Simulation summary

Crystal, Space group, Case, Functional, Remark, Result, observed
Al2AsSb, "R3m, no. 160", -, GGA-PBE, without LO-TO splitting, highest optical phonon frequency at Γ 347 cm^-1, -
Sb4Se3Te3, -, "S substituting for Te (site 3 of 3) in a sheet, 1 in 6", HSE06@PBE, doubtful, valence band maximum below the vacuum level 5.33 eV, -
ZnGa2S4, I-42m, "(101) surface, 13.9 Å film", HSE06+D4, -, valence band maximum below the vacuum level 7.01 eV, -
white tin (tin), -, "(110) surface, 10.3-Å-thick slab", RPBE, -, workfunction 4.10 eV, "Sn (β, tetragonal, I41/amd): work function 4.38 eV (photoelectric)"
NbSi3C4, "P3m1, no. 156", "Nb_i^{0} center, 32-site supercell, all Δμ = 0 relative to the elemental phases", GGA-PBEsol, doubtful: it includes the strain energy of another functional's geometry, energy of formation 4.06 eV, -
In3GaP4, "P1, no. 1", "In_Ga^{0} center, simulation box of 32 atoms", HSE, -, theoretical widest DOS gap near the Fermi level EF 1.679 eV; theoretical energy gap between occupied and unoccupied states 1.679 eV, "In0.75Ga0.25P (P63mc): band gap 1.6 eV (nanostructure, 10 K, photoluminescence assigned to band-to-band emission)"
MoSSe, -, free-standing 2D crystal, HSE06@PBE, doubtful, EA 3.90 eV, -
AgP2BiSe6, "P21, no. 4", -, DFT-LDA, -, E_form -0.08 eV/atom, -
Hf3CN2, "P6322, no. 182", "(10-10) surface, 14.2-Å-thick slab", GGA-PBEsol, -, ⟨dNN⟩ 2.204 Å; film thickness (nucleus to nucleus) 12.46 Å; shortest nearest-neighbor distance 2.061 Å, -
Ge7Si, "Amm2, no. 38", "P_Si center, 1 of 4 replaced", GFN1-xTB (tight binding), -, theoretical energy gap between occupied and unoccupied states 0.000 eV, -
InGa2Sb3, "Cm, no. 8", "(010) surface, 6.7-Å-thick slab", GGA-PBE, -, valence band maximum below the vacuum level 4.58 eV, -
Bi2BrI5, Cm, "sheet, 1 layer", HSEsol, -, theoretical smallest valence-to-conduction band gap at the same k-point 3.438 eV, -
SnGe4Si, P3m1, "(11-20) surface, 8.2 Å film, hydrogen-capped", r²SCAN, -, theoretical VBM–CBM gap 1.26 eV, -
HfZrN, Pmn21, "(100) surface, 6.6 Å film", GGA-PBE, -, workfunction 3.14 eV, -
hexagonal yttrium oxysulphide, "P-3m1, no. 164", -, HSE06@PBE, -, theoretical VBM–CBM gap 4.19 eV, band gap 4.6 eV
NaLaHfSnO6, I-4, -, r²SCAN, doubtful, conduction-band effective mass 1.10 m0, -
In2TeSe, "C2/m, no. 12", "free-standing 2D crystal, 2 monolayers", rev-vdW-DF2, -, EA 4.38 eV, -
CaMgAsBr, "Pmm2, no. 25", "v_As^{0} center, simulation box of 32 atoms", DFT-LDA, "doubtful: a missing or small moment may come from starting with too little spin, or none", net magnetic moment of the simulation cell (spin only) 0.000 μB; largest local magnetic moment (spin contribution) 0.000 μB, -
Mg2AsI, "R3m, no. 160", "(11-20) surface, 8.9-Å-thick slab", GGA-PBE, -, theoretical smallest valence-to-conduction band gap at the same k-point 1.423 eV, -
rorisite (CaFCl), -, -, PBE0@PBE, -, theoretical widest DOS gap near the Fermi level EF 8.166 eV; theoretical energy gap between occupied and unoccupied states 8.166 eV, -
Rh2O3(II)-type aluminum oxide, -, -, GGA-PBE, -, mass per unit volume 3.953 g/cm³; ⟨dNN⟩ 1.876 Å; a-axis lattice constant 7.090 Å; unit-cell parameter b 4.847 Å; lattice parameter c 4.986 Å; average distance between Al and its 6 nearest neighbours 1.944 Å, Al2O3 (phase not stated): density 3.99 g/cm³ (298 K)
Mg4ZnS5, "C2/m, no. 12", -, HSE06@PBE, -, theoretical VBM–CBM gap 2.91 eV, -
CuO, P42/mmc, "(101) surface, 5.1 Å film", RPBE, doubtful: it includes the strain energy of another functional's geometry, γ_surf 0.66 J m⁻², -
InGaAl2SbAs3, "Pm, no. 6", "Te_Sb center, 1 of 4 replaced", GGA-PBE, doubtful: it includes the strain energy of another functional's geometry, substitution energy E_sub -0.14 eV, -